Crystal	Symmetry	Case	Theory	Result	expt.
LaCrO3	R-3c	-	PBE	cell length a 5.558 angstrom; c 13.31 angstrom	a = 5.53, c = 13.354 Å (diffraction)
C₂As₂Te	-	2D slab	PBEsol	cell length a 3.141 angstrom; lattice constant b 5.424 angstrom; ⟨d_NN⟩ 2.073 angstrom; thickness between the outermost atoms 6.398 angstrom; average distance d_avg from As to the 3 nearest atoms 2.012 angstrom	-
cubic Ag₃NbSe₄	P4̄3m	P substituting for Se (P_Se), 1 in 16	r2SCAN	cell length a 6.179 angstrom; average nearest-neighbor distance at the 4-coordinate dopant site 2.424 angstrom; lattice volume change on a per-atom basis -0.862 %	-
laitakarite (Bi₄Se₃)	-	Sb substituting for Bi (Sb_Bi) (6-fold site), 1 in 16	PBE+D3(BJ)	cell length a 4.272 angstrom; c 39.35 angstrom; average nearest-neighbor distance at the 6-coordinate dopant site 2.935 angstrom; lattice volume change on a per-atom basis -0.592 %	-
Ga3Al2P2As3	R3m	-	PBE	cell length a 3.993 angstrom; c 48.88 angstrom; density 4.058 g/cm3; ⟨d_NN⟩ 2.430 angstrom; minimum distance between any two atoms 2.391 angstrom	-
HfZrGe2O8	I-4	Si substituting for Ge (site 2 of 2), 1 in 4	PBE	cell length a 4.866 angstrom; c 10.63 angstrom; average nearest-neighbor distance at the 4-coordinate dopant site 1.682 angstrom; lattice volume change on a per-atom basis -1.547 %	-
monoclinic Nb₃W₃C₅	Cm	Sc substituting for Nb (Sc_Nb) (site 1 of 2), 16.7% Sc	PBEsol	cell length a 5.360 angstrom; lattice constant b 9.352 angstrom; c 5.336 angstrom; average nearest-neighbor distance at the 5-coordinate dopant site 2.206 angstrom; lattice volume change on a per-atom basis 0.197 %	-
monoclinic lithium niobate (LiNbO₃)	C2/m	-	PBEsol	cell length a 5.021 angstrom; lattice constant b 9.616 angstrom; c 5.037 angstrom; density 4.128 g/cm3; ⟨d_NN⟩ 1.969 angstrom; angle between the a and c axes of the conventional cell 102.0 degrees	LiNbO3 (R3c): density = 4.63 g/cm³ (single crystal)
monoclinic ordered Sc₀.₂₅Ga₀.₂₅Al₀.₅N	Pm	under +3% of biaxial strain in the (010) plane ({11-20} on the underlying hexagonal axes)	PBEsol	cell length a 5.293 angstrom; lattice constant b 3.159 angstrom; c 5.767 angstrom	-
hexagonal hafnium nitride (HfN)	P6₃/mmc	-	PBE	cell length a 3.155 angstrom; c 5.448 angstrom; density 13.61 g/cm3; ⟨d_NN⟩ 2.275 angstrom; minimum distance between any two atoms 2.275 angstrom	HfN (Fm-3m): density = 14 g/cm³
AgGaAsBr	Cc	-	PBEsol	cell length a 8.662 angstrom; lattice constant b 8.319 angstrom; c 7.031 angstrom; density 5.329 g/cm3; ⟨d_NN⟩ 2.480 angstrom; angle between the a and c axes of the conventional cell 125.1 degrees	-
hexagonal boron nitride (BN)	P6̄m2	Si substituting for B (Si_B) (site 1 of 2), 1 in 18	r2SCAN+rVV10	cell length a 2.519 angstrom; c 6.787 angstrom; average nearest-neighbor distance at the 3-coordinate dopant site 1.689 angstrom; lattice volume change on a per-atom basis 6.551 %	-
PbSnSeTe	R3m	Bi substituting for Pb, 14.3% Bi	PBEsol	cell length a 4.385 angstrom; c 21.58 angstrom; average nearest-neighbor distance at the 6-coordinate dopant site 3.063 angstrom; lattice volume change on a per-atom basis 0.844 %	-
TiSnSSe₃	-	As substituting for S (As_S) in a sheet, 1 in 6	PBE	cell length a 3.668 angstrom; lattice constant b 6.649 angstrom; thickness between the outermost atoms 3.714 angstrom; average nearest-neighbor distance at the 2-coordinate dopant site 2.446 angstrom; areal strain based on area per atom 2.044 %	-
monoclinic ordered In₀.₄Ga₀.₆As	Cm	Ge substituting for In (Ge_In) (site 1 of 2), 16.7% Ge	r2SCAN	cell length a 13.65 angstrom; lattice constant b 4.118 angstrom; c 10.14 angstrom; average nearest-neighbor distance at the 4-coordinate dopant site 2.522 angstrom; lattice volume change on a per-atom basis -0.396 %	-
Be4ReGa	F-43m	-	PBEsol	cell length a 6.193 angstrom	-
hexagonal Na3Sb	P63/mmc	-	r2SCAN	cell length a 5.321 angstrom; c 9.473 angstrom; density 2.727 g/cm3; ⟨d_NN⟩ 3.111 angstrom; minimum distance between any two atoms 3.072 angstrom	a = 5.355, c = 9.496 Å (Na3As type), density = 2.67 g/cm³ (hexagonal, calculated density)
trigonal ordered In₀.₅Ga₀.₅S₀.₂₅Se₀.₇₅	P3m1	P substituting for S (P_S), 1 in 4	PBE+D3(BJ)	cell length a 3.866 angstrom; c 16.02 angstrom; average nearest-neighbor distance at the 3-coordinate dopant site 2.376 angstrom; lattice volume change on a per-atom basis -0.724 %	-
trigonal Zn₃S₂Se	P3m1	-	r2SCAN	cell length a 3.869 angstrom; c 19.07 angstrom	-
rhombohedral BAlAsBi	R3m	-	PBEsol	cell length a 3.925 angstrom; c 19.60 angstrom; density 6.128 g/cm3; ⟨d_NN⟩ 2.249 angstrom; minimum distance between any two atoms 2.077 angstrom	-
MnCo2	P-3m1	-	LDA	cell length a 2.394 angstrom; c 5.879 angstrom	-
tetragonal ordered Ga₀.₅Al₀.₅As	P4̄m2	Si substituting for Al (Si_Al), under +2% of biaxial strain in the (001) plane, 1 in 8	PBE	cell length a 4.144 angstrom; c 5.663 angstrom; average nearest-neighbor distance at the 4-coordinate dopant site 2.446 angstrom; lattice volume change on a per-atom basis 0.257 %	-
monoclinic ordered Ge₀.₂Si₀.₈	C2/m	As substituting for Ge (As_Ge), 1 in 6	PBE	cell length a 6.789 angstrom; lattice constant b 3.912 angstrom; c 16.03 angstrom; average nearest-neighbor distance at the 4-coordinate dopant site 2.445 angstrom; lattice volume change on a per-atom basis -0.174 %	-
trigonal ordered Mo₀.₅W₀.₅S₂	P3̄m1	In substituting for W (In_W), 1 in 8	PBE+D3(BJ)	cell length a 3.186 angstrom; c 24.07 angstrom; average nearest-neighbor distance at the 6-coordinate dopant site 2.531 angstrom; lattice volume change on a per-atom basis 1.655 %	-
1H-CaAlSi	P-6m2	Sn substituting for Si, 1 in 8	r2SCAN	cell length a 4.231 angstrom; c 4.424 angstrom; average nearest-neighbor distance at the 3-coordinate dopant site 2.561 angstrom; lattice volume change on a per-atom basis 2.312 %	-
tetragonal Ti₂HfCN₂	I4/mmm	-	PBE	cell length a 3.133 angstrom; c 13.04 angstrom	-
ordered W₀.₅Mo₀.₅Te₂	-	Ta substituting for Mo (Ta_Mo) in a sheet, 1 in 6	PBE	cell length a 3.475 angstrom; lattice constant b 6.369 angstrom; thickness between the outermost atoms 4.229 angstrom; average nearest-neighbor distance at the 8-coordinate dopant site 2.843 angstrom; areal strain based on area per atom 0.039 %	-
2H-molybdenum disulphide	P6₃/mmc	under +2% of biaxial strain in the (0001) plane	PBE+D3(BJ)	cell length a 3.211 angstrom; c 11.99 angstrom	unstrained MoS2 (hexagonal, P63/mmc): a = 3.15, c = 12.32 Å (298 K)
tetragonal ordered InAs₀.₂Sb₀.₈	I4̄m2	-	PBE	cell length a 4.650 angstrom; c 32.48 angstrom	-
monoclinic SnWO₅	Pm	-	PBE	cell length a 3.814 angstrom; lattice constant b 3.789 angstrom; c 6.817 angstrom; density 6.508 g/cm3; ⟨d_NN⟩ 1.903 angstrom; average distance d_avg from Sn to the 5 nearest atoms 2.067 angstrom	-
CoPdSi2	P21	-	PBE	cell length a 4.640 angstrom; lattice constant b 4.665 angstrom; c 4.658 angstrom; density 7.300 g/cm3; ⟨d_NN⟩ 2.401 angstrom; angle between the a and c axes of the conventional cell 91.88 degrees	-
chalcopyrite magnesium silicon nitride	I4̄2d	-	PBE	cell length a 4.623 angstrom; c 8.078 angstrom; density 3.093 g/cm3; ⟨d_NN⟩ 1.849 angstrom; minimum distance between any two atoms 1.763 angstrom	MgSiN2 (Pna21): density = 3140 kg/m³ (ceramic, 300 K)